Calculated properties

Crystal & Space group & System & Theory & Remark & Result & experiment \\
\hline
Sc$_2$AlB$_3$N$_6$ & P$\bar{6}$ & - & PET-OMAD-S+D3(BJ) (machine-learned potential) & without LO-TO splitting & highest optical phonon frequency at Γ 1332 1/cm & - \\
Li$_2$SrTa$_2$O$_7$ & I4/mmm & ε_[001] = +3%, uniaxial & GW (G0W0 from PBE) & - & theoretical E$_g$ 3.67 eV & unstrained Li2SrTa2O7 (I4/mmm): band gap 3.9 eV (powder, diffuse reflectance) \\
GeMoCSn & Pmm2 & - & DFT (PBEsol) & - & density 6.610 g cm⁻³; nearest-neighbor distance averaged over all atoms 2.160 Å; cell parameter a 3.474 Å; cell parameter along the b axis 3.585 Å; lattice parameter c 6.037 Å; Mo-site bond length averaged over the 2 nearest neighbours 1.980 Å & - \\
CaMg2Cl6 & - & sheet & PBEsol+D3 & - & VBM depth below vacuum 8.42 eV & - \\
Ge$_2$Sn & P3m1 & - & r2SCAN meta-GGA & - & atomic volume 26.8 Å³ per atom & - \\
AgCrSeTe & R3m & at 2 gigapascals & DFT (PBEsol) & - & magnetic moment 0.75 μB per atom & - \\
ZnCdGa4O8 & F-43m & - & HSE06@PBE & - & theoretical E$_g$ 3.60 eV & - \\
TiO$_2$-B & - & ε_[010] = -1.5%, uniaxial & GFN1-xTB (tight binding) & - & hole conductivity effective mass (directional harmonic mean) 2.803 mₑ; energy difference ΔE with respect to the unstrained lattice 1.371 meV atom⁻¹; σ (uniaxial, tension positive) -2.768 GPa & unstrained TiO2 (anatase, I41/amd): hole mass 0.8 m_e \\
RuCoAl$_2$ & P4/mmm & ε_[110] = +2%, uniaxial & r2SCAN meta-GGA & - & electronic density of states near the Fermi level (within about 0.2 eV) 0.447 states/eV per atom; mean Fermi velocity ⟨v$_F$⟩ 5.180 10⁵ m/s & - \\
TiPt3Si3Ge & Pm & +2% uniaxial strain along [010] & DFT (PBE) & - & atomic volume 16.1 Å³ per atom & - \\
SnSiSe$_4$ & F$\bar{4}$3m & - & DFT (PBEsol) & - & electronic density of states near the Fermi level (within about 0.2 eV) 1.841 states/eV per atom & - \\
In4Al2As5Sb & Cm & -2% biaxial strain in the (100) plane & HSE06 hybrid DFT & - & theoretical E$_g$ 0.98 eV & - \\